LC-ωPBE predicts that tetragonal SrAl$_{2}$Se$_{4}$ (P4/nbm) has a calculated bandgap energy of 8.48 eV.

HSE06 gives CsKNaSb (P-3m1) (remark: doubtful: two programs disagree under PBEsol) a unit cell dimension c of 11.99 Å.

r2SCAN gives Pb5SeTe4 (C2/m) a V/N of 33.7 A^3/atom.

rev-vdW-DF2 gives In3GaP2Sb2 (R3m) (+2.4% biaxial strain in the (0001) plane) an electronic density of states near the Fermi level (within about 0.2 eV) of 0.054 states/eV per atom, an E$_{strained}$ − E$_{unstrained}$ of 10.71 meV atom⁻¹ and an average in-plane normal stress (+ tensile, − compressive) of 2.249 GPa.

LDA predicts that rhombohedral Sn$_{2}$Si$_{7}$C (R3m) ((0001) biaxial strain, ε = +1.5%) has a V/N of 20.3 A^3/atom.

MACE-MPA-0 (machine-learned potential) gives Ba2ZnAu (P3m1) a V/N of 42.0 A^3/atom.

RS-DDH gives rhombohedral Li$_{2}$TlAsBr$_{6}$ (R$\bar{3}$) a calculated bandgap energy of 3.73 eV.

r2SCAN+D3(BJ) gives rhombohedral MgSc$_{2}$SiO$_{6}$ (R$\bar{3}$) an enthalpy of formation of -3.38 eV atom⁻¹.

r2SCAN predicts that cubic Ra$_{2}$LaAsO$_{6}$ (Fm$\bar{3}$m) has an average electron effective mass of 0.59 m0.

PBEsol gives δ-tungsten monocarbide a V/N of 10.3 A^3/atom. Experiment gives it a volume of 10.38 Å³/atom (300 K, diffraction).

r2SCAN gives monoclinic Sn$_{3}$HfO$_{8}$ (C2/m) a volumetric mass density of 7.499 g/cc, a ⟨d$_{NN}$⟩ of 2.061 Å, a length of lattice vector a of 9.559 Å, a unit cell dimension b of 6.420 Å, a unit cell dimension c of 4.782 Å and an angle between the a and c axes of the conventional cell of 90.18 deg.

HISS+SOC gives SrPdCu4 (P-6m2) a V/N of 16.9 A^3/atom.

Stillinger-Weber (force field) gives orthorhombic ordered Cd$_{0.5}$Zn$_{0.5}$S$_{0.75}$Se$_{0.25}$ (Cmm2) (+3.6% uniaxial deformation along [010]) a V/N of 23.4 A^3/atom.

SevenNet-l3i5 (machine-learned potential) gives trigonal Co₂MgNdP₂ (P3̄m1) an enthalpy of formation of -0.82 eV atom⁻¹.

r2SCAN+D4 predicts that Ca2Zn2SeTe3 (Cm) has a calculated bandgap energy of 1.36 eV.

LDA gives cubic MnCo$_{2}$Al (Fm$\bar{3}$m) an electronic density of states near the Fermi level (within about 0.2 eV) of 0.554 states/eV per atom, an average v$_{F}$ of 1.564 10⁵ m/s, a spin polarisation near the Fermi level of 84.92 % and a maximum spin magnetic moment on a single atom of 2.508 Bohr magnetons.

LDA predicts that orthorhombic Ba$_{2}$CuNiGe$_{6}$ (Amm2) (at p = 8 GPa) has an electronic density of states near the Fermi level (within about 0.2 eV) of 0.308 states/eV per atom.

r2SCAN+rVV10 predicts that tetragonal W$_{2}$Ni$_{4}$Al$_{3}$Ge$_{3}$ (I4/mmm) has an enthalpy of formation of -0.09 eV atom⁻¹.

revTPSS predicts that tetragonal SrAg$_{2}$Te$_{2}$ (I4/mmm) has a hole effective mass (harmonic mean over directions) of 0.428 m0.

PBEsol predicts that tetragonal ordered GaP$_{0.25}$As$_{0.5}$Sb$_{0.25}$ (I$\bar{4}$) (-3% uniaxial deformation along [110]) (remark: without LO-TO splitting) has a highest-frequency Γ mode without LO–TO splitting of 346 cm-1.

r2SCAN+SOC predicts that tetragonal CaZr$_{2}$Ag$_{2}$ (I4/mmm) has an electronic density of states near the Fermi level (within about 0.2 eV) of 1.039 states/eV per atom.

LDA predicts that tetragonal MgPt (P4/mmm) (remark: without LO-TO splitting) has a highest-frequency Γ mode without LO–TO splitting of 282 cm-1.

PBEsol+D3 predicts that tetragonal AgBiF$_{4}$ (I4$_{1}$/amd) has a calculated bandgap energy of 2.66 eV.

r2SCAN predicts that SrMgNiGa (R3m) has a V/N of 23.2 A^3/atom.

PET-OMAD-S (machine-learned potential) predicts that RbCdAsBr3Cl3 (P1) (on the lattice of RbCdSbBr3Cl3) (remark: without LO-TO splitting) has a highest-frequency Γ mode without LO–TO splitting of 223 cm-1.

HSE06 gives monoclinic GeCu$_{2}$O$_{4}$ (C2/c) (+1.2% uniaxial deformation along [100]) a V/N of 10.9 A^3/atom.

rev-vdW-DF2 gives hexagonal zirconium monotelluride (P$\bar{6}$m2) a calculated bandgap energy of 0.00 eV.

HSE06+D3 gives SrI2 (R-3m) a calculated bandgap energy of 4.80 eV.

r2SCAN predicts that tetragonal BaZnGa (P4/nmm) has a G$_{VRH}$ of 16.29 GPa, an E$_{VRH}$ of 40.15 GPa, a single-crystal elastic constant C11 of 70.55 GPa, a single-crystal elastic constant C12 of 6.85 GPa, a single-crystal elastic constant C13 of 17.26 GPa and a single-crystal elastic constant C33 of 24.16 GPa.

HISS predicts that orthorhombic AsTaO$_{4}$ (Cmc2$_{1}$) has a calculated bandgap energy of 4.73 eV.

LDA gives orthorhombic Ca$_{2}$ZnO$_{3}$ (Pnma) (remark: doubtful: it includes the strain energy of another functional's geometry) an enthalpy of formation of -2.89 eV atom⁻¹.

LDA predicts that PbCd3Se2Te2 (Cm) has an enthalpy of formation of -0.37 eV atom⁻¹.